Simulation summary

KCrVO$_{4}$ (space group Pmmn); PBE+U; lattice parameter a: 6.048 Å; cell parameter along the b axis: 12.83 Å; c: 5.123 Å
SrAl$_{2}$HfO$_{6}$ (space group Imm2), -0.8% isotropic strain within the (001) plane; DFT-PBE; lattice parameter a: 5.334 Å; cell parameter along the b axis: 7.449 Å; c: 5.273 Å; D$_{calc}$: 6.595 g/cm³; mean NN distance: 1.964 Å; min. Sr–1NN distance: 2.315 Å
ordered NiGe$_{0.5}$Si$_{0.5}$ (space group Pmc2$_{1}$), under uniaxial strain of +1% in the [001] direction; DFT-PBE; lattice parameter a: 3.396 Å; cell parameter along the b axis: 5.743 Å; c: 5.346 Å; D$_{calc}$: 6.947 g/cm³; mean NN distance: 2.323 Å; min. Si–1NN distance: 2.295 Å
orthorhombic NaTaO3 (space group Pnma); DFT-PBEsol; lattice parameter a: 5.532 Å; cell parameter along the b axis: 7.787 Å; c: 5.471 Å; D$_{calc}$: 7.100 g/cm³; mean NN distance: 2.066 Å; min. Na–1NN distance: 2.402 Å; vs measured: a = 3.88 Å (perovskite, slightly distorted cubic, 298 K, pseudocubic cell, on the paper's own axes), density = 7.119 g/cm³ (perovskite type, X-ray cell volume)
Cr$_{2}$FeRuN (space group P4/mmm), pressure: 3 GPa; DFT-PBEsol; lattice parameter a: 3.753 Å; c: 3.658 Å; D$_{calc}$: 8.859 g/cm³; mean NN distance: 2.006 Å; min. N–1NN distance: 1.829 Å; distance from N to its farthest first-shell neighbor: 1.877 Å
GeBiSbSe4 (space group R3m), +0.75% biaxial strain in the (0001) plane; DFT (LDA); lattice parameter a: 3.864 Å; c: 38.50 Å; D$_{calc}$: 7.196 g/cm³; mean NN distance: 2.756 Å; min. Se–1NN distance: 2.655 Å; distance from Se to its farthest first-shell neighbor: 2.999 Å
ZrNiAl (space group P$\bar{6}$2m), +1% isotropic strain within the (11$\bar{2}$0) plane; DFT-PBE; lattice parameter a: 6.917 Å; c: 3.564 Å; D$_{calc}$: 6.027 g/cm³; mean NN distance: 2.586 Å; min. Al–1NN distance: 2.454 Å; distance from Al to its farthest first-shell neighbor: 3.053 Å; vs measured: unstrained ZrNiAl (P-62m): a = 6.915 Å (X-ray diffraction)
HfTiVN$_{3}$ (space group P3m1), -0.8% isotropic strain within the (11$\bar{2}$0) plane; DFT-PBE (remark: doubtful); lattice parameter a: 3.061 Å; c: 7.316 Å; D$_{calc}$: 8.870 g/cm³; mean NN distance: 2.123 Å; min. V–1NN distance: 2.088 Å; distance from V to its farthest first-shell neighbor: 2.134 Å
Lu$_{2}$Ni$_{12}$AsP$_{6}$ (space group Pm); DFT-PBE; lattice parameter a: 9.029 Å; cell parameter along the b axis: 3.663 Å; c: 9.070 Å; conventional-cell β: 119.8 °
Cu$_{2}$InAlTe$_{4}$ (space group I$\bar{4}$), under uniaxial strain of -1.2% in the [110] direction; DFT-PBEsol; lattice parameter a: 6.049 Å; c: 12.24 Å; D$_{calc}$: 5.779 g/cm³; mean NN distance: 2.588 Å; min. Te–1NN distance: 2.543 Å; distance from Te to its farthest first-shell neighbor: 2.795 Å
zirconium orthosilicate (space group P2/c); DFT-PBE; lattice parameter a: 5.317 Å; cell parameter along the b axis: 5.380 Å; c: 5.430 Å; D$_{calc}$: 4.409 g/cm³; mean NN distance: 1.824 Å; conventional-cell β: 117.3 °; vs measured: ZrSiO4 (metamict zircon): density = 4.531 g/cm³ (298 K, metamict, bulk density)
BiVS$_{4}$ (space group P2/m); PBE+D3(BJ); lattice parameter a: 5.256 Å; cell parameter along the b axis: 3.508 Å; c: 6.586 Å; D$_{calc}$: 5.318 g/cm³; mean NN distance: 2.418 Å; conventional-cell β: 93.52 °
ordered Ge$_{0.25}$Si$_{0.75}$ (space group P3m1), pressure: 4 GPa; DFT-PBEsol; lattice parameter a: 3.817 Å; c: 18.93 Å; D$_{calc}$: 3.272 g/cm³; mean NN distance: 2.337 Å; min. Si–1NN distance: 2.328 Å; distance from Si to its farthest first-shell neighbor: 2.385 Å
cubic Heusler Ni$_{2}$MnGa; DFT-PBEsol; lattice parameter a: 5.714 Å; D$_{calc}$: 8.617 g/cm³; mean NN distance: 2.474 Å; min. Ni–1NN distance: 2.474 Å; distance from Ni to its farthest first-shell neighbor: 2.474 Å; vs measured: a = 5.83 Å (L2_1 Heusler), density = 8.22 g/cm³ (L2_1, single crystal, X-ray density from cell with a = 5.805 A, X-ray diffraction)
CeB$_{3}$C$_{3}$ (space group R3m); DFT-PBEsol; lattice parameter a: 6.022 Å; c: 6.292 Å; D$_{calc}$: 5.258 g/cm³; mean NN distance: 1.667 Å; min. B–1NN distance: 1.525 Å; distance from B to its farthest first-shell neighbor: 1.597 Å
Dy$_{3}$CrPt$_{2}$Sb$_{3}$ (space group I4$_{1}$md); DFT-PBE; lattice parameter a: 4.176 Å; c: 49.58 Å
MgSnGe$_{2}$O$_{4}$ (space group I4mm), pressure: 2 GPa; rev-vdW-DF2; lattice parameter a: 3.705 Å; c: 17.41 Å; D$_{calc}$: 4.897 g/cm³; mean NN distance: 2.047 Å; min. Mg–1NN distance: 1.959 Å; distance from Mg to its farthest first-shell neighbor: 1.959 Å
ZnIn$_{2}$GeO$_{6}$ (space group P$\bar{6}$m2); DFT (LDA); lattice parameter a: 3.371 Å; c: 11.81 Å; D$_{calc}$: 6.626 g/cm³; mean NN distance: 1.947 Å
NaLiSe (space group F$\bar{4}$3m); DFT-PBE; lattice parameter a: 6.493 Å; D$_{calc}$: 2.643 g/cm³; mean NN distance: 2.811 Å; min. Na–1NN distance: 2.811 Å; distance from Na to its farthest first-shell neighbor: 2.811 Å
ordered Sb$_{2}$Se$_{0.5}$Te$_{2.5}$ (space group R$\bar{3}$m), -2.25% isotropic strain within the (001) plane; PBE+D3(BJ); lattice parameter a: 4.138 Å; c: 60.51 Å; D$_{calc}$: 6.688 g/cm³; mean NN distance: 2.992 Å; min. Te–1NN distance: 2.976 Å; distance from Te to its farthest first-shell neighbor: 3.129 Å
TiIrO$_{4}$ (space group Pmmm), under uniaxial strain of +1% in the [010] direction; DFT-PBE; lattice parameter a: 3.076 Å; cell parameter along the b axis: 6.521 Å; c: 6.542 Å; D$_{calc}$: 7.695 g/cm³; mean NN distance: 1.985 Å; min. O–1NN distance: 1.975 Å
B6N5As (space group R32), at 4.5 GPa; rev-vdW-DF2; lattice parameter a: 4.604 Å; c: 18.16 Å; D$_{calc}$: 3.134 g/cm³; mean NN distance: 1.507 Å
2H-tungsten telluride; rev-vdW-DF2; lattice parameter a: 3.536 Å; c: 14.12 Å; D$_{calc}$: 9.541 g/cm³; mean NN distance: 2.737 Å; min. Te–1NN distance: 2.737 Å; distance from Te to its farthest first-shell neighbor: 2.737 Å; vs measured: WTe2 (orthorhombic, Pmn21): density = 9.49 g/cm³
Se4TaY (space group Cmc21, #36), at 1.5 gigapascals; DFT-PBE; lattice parameter a: 5.030 Å; cell parameter along the b axis: 17.37 Å; c: 6.807 Å; D$_{calc}$: 6.541 g/cm³; mean NN distance: 2.599 Å